Task: estimate the HSE06, of the electrons alone, at long wavelengths result for Hf2ZrO6 in P21/c.
Answer: refractive index 2.085 and birefringence 0.076

Q: What does r2SCAN+rVV10 give for Cs4HfIn4SiP8 in I222?
A: The net moment is 0.00 μB per atom.

Q: What does r2SCAN+rVV10 give for ZnBeTe2 in I-42d?
A: The volume is 25.1 Å³ per atom.

Task: estimate the DFT (r2SCAN) result for Na2NiAl10O17 in R3m.
Answer: density 3.50 g/cm³ and cohesive energy 6.05 eV/atom

Q: What does DFT (r2SCAN) give for BaLaPd4Ge2Si2 in P4/mmm?
A: The density is 7.47 g/cm³, the energy above competing phases is 33 meV/atom, the cohesive energy is 4.75 eV/atom and the states at Fermi level is 0.52 per eV per atom.

In experiments on YAl3 (P63/mmc), the formation enthalpy is -186 kJ/mol (give or take 0.019, at 298 K, by high-temperature Calvet calorimetry).
Task: estimate the DFT (r2SCAN) result for D019 yttrium trialuminide in P63/mmc.
Answer: energy of formation -0.47 eV per atom

Task: estimate the r2SCAN+rVV10 result for sodium tetratitanate in P21/m.
Answer: shear modulus 35 GPa and Young's modulus 93 GPa

Task: estimate the DFT (r2SCAN) result for alpha-lead dioxide in Pbcn.
Answer: shear modulus 46 GPa and Young's modulus 123 GPa

Q: What does hybrid DFT (HSE06) give for Ag4SiO4 in P42/n?
A: The calculated band gap is 1.85 eV.

Q: What does DFT (r2SCAN) give for LaAg5In in Pnma?
A: The net moment is 0.00 μB per atom.

Task: estimate the r2SCAN, Reuss's bound at 300 K result for SrLa2W2ReN9 in P3c1.
Answer: Reuss bulk modulus at 300 K by r2SCAN 151.1 GPa

Task: estimate the DFT (r2SCAN) result for a tantala(001) slab in C2/m.
Answer: ionization potential 8.89 eV

Q: What does r2SCAN+rVV10 give for ordered In3AsSe2.5S0.5 in Pmm2?
A: The calculated band gap is 0.76 eV.

Q: What does r2SCAN+U+rVV10 give for PbFe5(HSO4)7(SO4)5 in P1?
A: The volume is 12.2 Å³ per atom.

Q: What does DFT (r2SCAN) give for YAg7Al6O14 in R-3?
A: The density is 6.25 g/cm³, the energy above competing phases is 56 meV/atom and the cohesive energy is 5.22 eV/atom.

Q: What does r2SCAN+rVV10 give for Sc2O2Te in I4/mmm?
A: The volume is 16.1 Å³ per atom.

Experimentally, Ni(NO3)2 (Pa-3) has a volume of 10.85 Å³/atom (diffraction).
Task: estimate the r2SCAN+U result for nickel(II) nitrate in I41/a.
Answer: volume 13.7 Å³ per atom

Task: estimate the DFT (r2SCAN) result for LuMn2SiN in Cmcm.
Answer: density 7.96 g/cm³, energy above competing phases 172 meV/atom, cohesive energy 4.91 eV/atom and states at Fermi level 0.31 per eV per atom

Q: What does the study of a defect (r2SCAN, against HSE06's band edges, with one trapped carrier's self-interaction removed) give for a P substitutional on S (P_S) in RbZn3GaS5 in C2/c?
A: The defect's formation energy in mid-gap, under the growth that favours it is 1.09 eV.

Q: What does DFT (r2SCAN) give for NiAg71Al8 in Pm?
A: The bulk modulus is 106 GPa.

Q: What does DFT (r2SCAN) give for RhCu3H in P3m1?
A: The bulk modulus is 174 GPa.

Q: What does DFT (r2SCAN) give for La2AcNi6B6C3 in Fmmm?
A: The volume is 11.9 Å³ per atom.

Q: What does DFT (r2SCAN) give for the (001) surface of IrGe in Pnma?
A: The work function is 4.67 eV.

Task: estimate the DFT (r2SCAN) result for KTlZnB2O5 in P-1.
Answer: shear modulus 8 GPa and Young's modulus 21 GPa

Task: estimate the r2SCAN+rVV10 result for K12(AsO5)(AsO4)3 in P1.
Answer: density 3.04 g/cm³, energy above competing phases 40 meV/atom and cohesive energy 4.00 eV/atom

Experiment gives TiO2 (Pbcn) an optical gap of 3.18 eV (nanostructure, roughly, taken as an indirect gap, at an unstated temperature, by EELS and diffuse reflectance, on a nanocrystalline powder).
Task: estimate the hybrid DFT (HSE06) result for columbite titanium dioxide.
Answer: calculated band gap 4.19 eV

As measured, AgInW2O8 (P2/c) has a volume of 12.95 Å³/atom (diffraction).
Q: What does hybrid DFT (HSE06) give for silver indium tungstate in P2/c?
A: The volume is 12.8 Å³ per atom.

Task: estimate the DFT (r2SCAN) result for LiTaB3 in R-3m.
Answer: volume 10.3 Å³ per atom

Task: estimate the r2SCAN+rVV10 result for ordered GaSb0.5P0.5 in Pna21.
Answer: shear modulus 45 GPa and Young's modulus 111 GPa

Task: estimate the rev-vdW-DF2 result for ZrI2 in P63/mmc.
Answer: density 6.21 g/cm³

Q: What does DFT (r2SCAN) give for Hf4TiN5 in I4/m?
A: The largest atomic moment is 0.33 μB, the magnetisation is 0.04 T, the size of the spin polarisation at Fermi level is 8 % and the lead of parallel spins over the best other order is 4 meV per magnetic atom.

In experiments on PdSe (P42/mbc), the volume is 19.50 Å³/atom (153 K, diffraction).
Q: What does r2SCAN+rVV10 give for palladium(II) selenide in P42/mmc?
A: The volume is 21.5 Å³ per atom.